Simulation summary

Q: What does r2SCAN+DMFT at 600 K with a fixed double counting, paramagnetic give for Fe2Ga (space group Pnma)?
A: The paramagnetic DMFT band gap is 0.0 eV, the largest unscreened (instantaneous) local moment along one axis within DMFT is 2.34 μ_B and the maximum persistent local moment μ_loc (one Cartesian component, paramagnetic DMFT) is 1.81 μ_B.

Q: What does r2SCAN+DMFT at 600 K with a fixed double counting, paramagnetic give for MnGa2 (space group P4/mmm) (double counting: fixed, bands: r2scan, kelvin: 600)?
A: The paramagnetic DMFT band gap is 0.0 eV, the maximum persistent local moment μ_loc (one Cartesian component, paramagnetic DMFT) is 2.50 μ_B and the largest unscreened (instantaneous) local moment along one axis within DMFT is 2.99 μ_B.

Q: What does PBEsol+DMFT at 600 K with a fixed double counting, paramagnetic give for full-Heusler Co2FeGe?
A: The paramagnetic DMFT band gap is 0.0 eV, the largest unscreened (instantaneous) local moment along one axis within DMFT is 2.76 μ_B and the maximum persistent local moment μ_loc (one Cartesian component, paramagnetic DMFT) is 2.57 μ_B.

Q: What does r2SCAN+DMFT at 600 K with a fixed double counting, paramagnetic give for ScHf4NbSi4 (space group P4/m)?
A: The paramagnetic DMFT band gap is 0.0 eV, the DMFT mass enhancement 1/Z is 1.01, the Sommerfeld coefficient γ per formula unit from DMFT is 19.1 mJ/(mol K²), the largest unscreened (instantaneous) local moment along one axis within DMFT is 1.70 μ_B and the maximum persistent local moment μ_loc (one Cartesian component, paramagnetic DMFT) is 0.08 μ_B.

Q: What does PBEsol+DMFT at 600 K with a fixed double counting, paramagnetic give for CaZrMn4Si4 (space group P4/mmm)?
A: The paramagnetic DMFT band gap is 0.0 eV, the largest unscreened (instantaneous) local moment along one axis within DMFT is 2.69 μ_B and the maximum persistent local moment μ_loc (one Cartesian component, paramagnetic DMFT) is 2.10 μ_B.

Task: estimate the PBEsol+DMFT at 600 K, paramagnetic result for Ba3CrN3 (space group P63/m).
Answer: paramagnetic DMFT band gap 0.0 eV

Task: estimate the PBEsol+DMFT at 600 K with a fixed double counting, paramagnetic result for FeCo4Ga (space group C2/m).
Answer: paramagnetic DMFT band gap 0.0 eV, largest unscreened (instantaneous) local moment along one axis within DMFT 2.68 μ_B and maximum persistent local moment μ_loc (one Cartesian component, paramagnetic DMFT) 2.41 μ_B

Q: What does PBEsol+DMFT at 600 K with a fixed double counting, paramagnetic give for gamma-TiAl?
A: The paramagnetic DMFT band gap is 0.0 eV, the DMFT mass enhancement 1/Z is 1.32, the Sommerfeld coefficient γ per formula unit from DMFT is 6.0 mJ/(mol K²), the largest unscreened (instantaneous) local moment along one axis within DMFT is 1.66 μ_B and the maximum persistent local moment μ_loc (one Cartesian component, paramagnetic DMFT) is 0.32 μ_B.
In experiments on TiAl (phase not stated), the band gap is 0 eV (metallic, no gap).

Q: What does PBEsol+DMFT at 600 K with a fixed double counting, paramagnetic give for Mn5Co6Ga (space group Cmmm)?
A: The paramagnetic DMFT band gap is 0.0 eV, the largest unscreened (instantaneous) local moment along one axis within DMFT is 3.50 μ_B and the long-lived local magnetic moment (DMFT) is 3.28 μ_B.

Q: What does r2SCAN+DMFT at 600 K with a fixed double counting, paramagnetic give for Cu2CoSiO5 (space group C2/m) (double counting: fixed, bands: r2scan, kelvin: 600)?
A: The paramagnetic DMFT band gap is 2.04 eV, the maximum persistent local moment μ_loc (one Cartesian component, paramagnetic DMFT) is 2.81 μ_B and the largest unscreened (instantaneous) local moment along one axis within DMFT is 2.84 μ_B.

Task: estimate the r2SCAN+DMFT at 600 K with a fixed double counting, paramagnetic result for Fe6GeB2 (space group C2/m) (double counting: fixed, bands: r2scan, kelvin: 600).
Answer: paramagnetic DMFT band gap 0.0 eV, maximum persistent local moment μ_loc (one Cartesian component, paramagnetic DMFT) 2.30 μ_B and largest unscreened (instantaneous) local moment along one axis within DMFT 2.61 μ_B

Task: estimate the PBEsol+DMFT at 600 K with a fixed double counting, paramagnetic result for Ni4Ir (space group I4/m).
Answer: paramagnetic DMFT band gap 0.0 eV, DMFT mass enhancement 1/Z 1.50, Sommerfeld coefficient γ per formula unit from DMFT 35.5 mJ/(mol K²), largest unscreened (instantaneous) local moment along one axis within DMFT 1.06 μ_B and maximum persistent local moment μ_loc (one Cartesian component, paramagnetic DMFT) 0.18 μ_B

Q: What does r2SCAN+DMFT at 600 K with no U on the anions, paramagnetic give for Ni2ScSbO6 (space group R3) (double counting: following, bands: r2scan, kelvin: 600)?
A: The paramagnetic DMFT band gap is 2.4 eV, the maximum persistent local moment μ_loc (one Cartesian component, paramagnetic DMFT) is 1.83 μ_B and the largest unscreened (instantaneous) local moment along one axis within DMFT is 1.882 μ_B.

Q: What does PBEsol+DMFT at 600 K with a fixed double counting, paramagnetic give for MnCo7 (space group Im-3m) (double counting: fixed, bands: pbesol, kelvin: 600)?
A: The paramagnetic DMFT band gap is 0.0 eV, the maximum persistent local moment μ_loc (one Cartesian component, paramagnetic DMFT) is 3.32 μ_B and the largest unscreened (instantaneous) local moment along one axis within DMFT is 3.53 μ_B.

Q: What does PBEsol+DMFT at 600 K with J = 0.62 eV and a fixed double counting, paramagnetic give for FeIr4 (space group I4/m) (j: 0.62, double counting: fixed, bands: pbesol, kelvin: 600)?
A: The paramagnetic DMFT band gap is 0.0 eV, the DMFT mass enhancement 1/Z is 1.42, the Sommerfeld coefficient γ per formula unit from DMFT is 19.9 mJ/(mol K²), the maximum persistent local moment μ_loc (one Cartesian component, paramagnetic DMFT) is 0.86 μ_B and the largest unscreened (instantaneous) local moment along one axis within DMFT is 1.97 μ_B.

Task: estimate the r2SCAN+DMFT at 600 K with a fixed double counting, paramagnetic result for Mn2ZnGa (space group I4/mmm) (double counting: fixed, bands: r2scan, kelvin: 600).
Answer: paramagnetic DMFT band gap 0.0 eV, maximum persistent local moment μ_loc (one Cartesian component, paramagnetic DMFT) 2.93 μ_B and largest unscreened (instantaneous) local moment along one axis within DMFT 3.23 μ_B

Task: estimate the r2SCAN+DMFT at 600 K with a fixed double counting, paramagnetic result for FeB4 (space group Pnnm).
Answer: paramagnetic DMFT band gap 0.0 eV, DMFT mass enhancement 1/Z 1.17, instantaneous local moment from dynamical mean-field theory 1.571 μ_B and long-lived local magnetic moment (DMFT) 0.12 μ_B
As measured, it has a band gap of 0 eV (a metal, no gap).

Task: estimate the r2SCAN+DMFT at 600 K with a fixed double counting, paramagnetic result for Fe5B3 (space group I4/mcm).
Answer: paramagnetic DMFT band gap 0.0 eV

Task: estimate the PBEsol+DMFT at 600 K with a fixed double counting, paramagnetic result for YMnAl (space group Imma).
Answer: paramagnetic DMFT band gap 0.0 eV, largest unscreened (instantaneous) local moment along one axis within DMFT 3.47 μ_B and maximum persistent local moment μ_loc (one Cartesian component, paramagnetic DMFT) 3.20 μ_B

Task: estimate the r2SCAN+DMFT at 600 K with a fixed double counting, paramagnetic result for B33 HfNi (space group Cmcm).
Answer: paramagnetic DMFT band gap 0.0 eV, DMFT mass enhancement 1/Z 1.04, Sommerfeld coefficient γ per formula unit from DMFT 2.5 mJ/(mol K²), largest unscreened (instantaneous) local moment along one axis within DMFT 1.02 μ_B and maximum persistent local moment μ_loc (one Cartesian component, paramagnetic DMFT) 0.02 μ_B

Q: What does PBEsol+DMFT at 600 K with a fixed double counting, paramagnetic give for γ-Co2Zn11?
A: The paramagnetic DMFT band gap is 0.0 eV, the DMFT mass enhancement 1/Z is 1.37, the Sommerfeld coefficient γ per formula unit from DMFT is 17.1 mJ/(mol K²), the largest unscreened (instantaneous) local moment along one axis within DMFT is 1.28 μ_B and the maximum persistent local moment μ_loc (one Cartesian component, paramagnetic DMFT) is 0.25 μ_B.

Q: What does r2SCAN+DMFT at 600 K with a fixed double counting, paramagnetic give for A15 Mo3Si (space group Pm-3n)?
A: The paramagnetic DMFT band gap is 0.0 eV, the DMFT mass enhancement 1/Z is 1.09, the instantaneous local moment from dynamical mean-field theory is 1.728 μ_B and the long-lived local magnetic moment (DMFT) is 0.00 μ_B.
In the lab, it shows a band gap of 0 eV (a metal, no gap).

Task: estimate the r2SCAN+DMFT at 600 K with a fixed double counting, paramagnetic result for Mn2Ga3 (space group P-3m1) (double counting: fixed, bands: r2scan, kelvin: 600).
Answer: paramagnetic DMFT band gap 0.0 eV, maximum persistent local moment μ_loc (one Cartesian component, paramagnetic DMFT) 2.70 μ_B and largest unscreened (instantaneous) local moment along one axis within DMFT 3.10 μ_B

Q: What does PBEsol+DMFT at 600 K with a fixed double counting, paramagnetic give for CoOs3 (space group P-6m2)?
A: The paramagnetic DMFT band gap is 0.0 eV, the DMFT mass enhancement 1/Z is 1.58, the Sommerfeld coefficient γ per formula unit from DMFT is 20.5 mJ/(mol K²), the largest unscreened (instantaneous) local moment along one axis within DMFT is 1.61 μ_B and the maximum persistent local moment μ_loc (one Cartesian component, paramagnetic DMFT) is 0.59 μ_B.